First-principles data

## rhombohedral HoO₂Rb in R3̄m
r2SCAN results
volume: 16.8 Å³/atom
experiment: volume 16.76 Å³/atom (diffraction)

## hexagonal N₂W in P6̄m2
r2SCAN results
volume: 9.5 Å³/atom
experiment: N2W (R-3m): volume 13.18 Å³/atom (diffraction)

## orthorhombic ordered Ba₀.₅Ca₀.₅H₂ in Pmc2₁
rev-vdW-DF2 results
volume: 14.7 Å³/atom

## trigonal Ni₃S₄ in P3̄m1
PBE results
volume: 14.4 Å³/atom
experiment: Ni3S4 (Fd-3m): volume 15.10 Å³/atom (diffraction)

## rhombohedral F₆PbZn in R3̄
r2SCAN results
volume: 13.8 Å³/atom
experiment: volume 13.86 Å³/atom (diffraction)

## hexagonal B₂Ir₃Y in P6/mmm
PBEsol results
volume: 13.2 Å³/atom
experiment: B2Ir3Y (C2/m): volume 13.18 Å³/atom (diffraction)

## DyNiGe2 in Cmcm
r2SCAN results
volume: 17.4 Å³/atom
experiment: DyNiGe2 (Immm): volume 18.22 Å³/atom (293 K, diffraction)

## orthorhombic Sc₂Se₄Sr in Pnma
r²SCAN+rVV10 results
volume: 24.8 Å³/atom

## hexagonal B₄OsW in P6̄m2
r2SCAN results
volume: 9.2 Å³/atom

## LiNbO3-type O₃PbZn in R3c
r²SCAN+rVV10 results
volume: 12.1 Å³/atom

## marcasite-type RuSb₂ in Pnnm
PBE results
volume: 21.9 Å³/atom
experiment: volume 21.05 Å³/atom (diffraction)

## LaCuPb in P63/mmc
r²SCAN+rVV10 results
volume: 25.4 Å³/atom

## orthorhombic Pt₃Rb₂Tl₅ in Fmmm
r2SCAN results
volume: 29.3 Å³/atom

## rhombohedral NbS₂ in R3m
PBE results
volume: 22.2 Å³/atom

## AcTc2C2 in Fddd
r2SCAN results
volume: 15.0 Å³/atom

## tetragonal ClGeN in P4/nmm
r²SCAN+D4 results
volume: 18.6 Å³/atom